DFT results

As measured, unstrained BCo2 (I4/mcm) has a volume of 8.85 Å³/atom (diffraction). With DFT-PBEsol, we obtain for BCo2 (I4/mcm, no. 140) (biaxial ε_∥ = +2.4%, (001) plane) a V/N of 8.5 Å3/atom.
With DFT-r2SCAN, we obtain for Tl2PdF3Cl (Amm2) a V/N of 21.8 Å3/atom.
With DFT-PBEsol, we obtain for CsK3S2 (Ibam, no. 72) a V/N of 35.2 Å3/atom.
Measurements on NO2SiY (Cmcm) find a volume of 12.95 Å³/atom (diffraction). Calculations on NO2SiY (Imma, no. 74) with SevenNet-l3i5 (machine-learned potential) yield a V/N of 9.7 Å3/atom.
Calculations on CCrHfN (P3m1, no. 156) with MACE-MPA-0 (machine-learned potential) (remark: not the ground state) yield a V/N of 10.6 Å3/atom.
With CHGNet 0.3.0 (machine-learned potential), we obtain for GaCoF6 (R-3) (-0.75% uniaxial strain along [0001]) a V/N of 12.4 Å3/atom.
Calculations on Ir3Re2Zn (P4/mmm, no. 123) with DFT-PBEsol yield a V/N of 14.1 Å3/atom.
With DFT (LDA), we obtain for SrNbF6 (Fm-3m) a V/N of 20.0 Å3/atom.
Measurements on C20H16Br2 (P-1) at ambient pressure find a volume of 10.60 Å³/atom (133 K, diffraction). With r2SCAN+D3(BJ), we obtain for C20H16Br2 (P-1, no. 2) (at a pressure of 4.5 GPa) a V/N of 8.4 Å3/atom.
With DFT-HSE06, we obtain for C6Ta3Ti2W (P-3m1, no. 164) (-1% strain applied along the [11-20] axis) a V/N of 10.5 Å3/atom.
Calculations on Ir2Si2Sr (I4/mmm, no. 139) (+3% strain applied along the [100] axis) with vdW-DF-C09 yield a V/N of 17.7 Å3/atom.
Calculations on MoRu (Pm-3m, no. 221) with DFT-HSE06 yield a V/N of 14.8 Å3/atom.
With PET-OMat-S (machine-learned potential), we obtain for MgGeP2 (I-42d) (+3% biaxial strain in the (001) plane) a V/N of 22.9 Å3/atom.
Calculations on Hg2Se4TeZn3 (R3m, no. 160) with DFT-PBEsol yield a V/N of 26.1 Å3/atom.
Calculations on GeSe2Sn (R-3m, no. 166) with DFT-PBEsol yield a V/N of 23.8 Å3/atom.
With DFT-r2SCAN, we obtain for MgTaRuPt (F-43m) a V/N of 15.6 Å3/atom.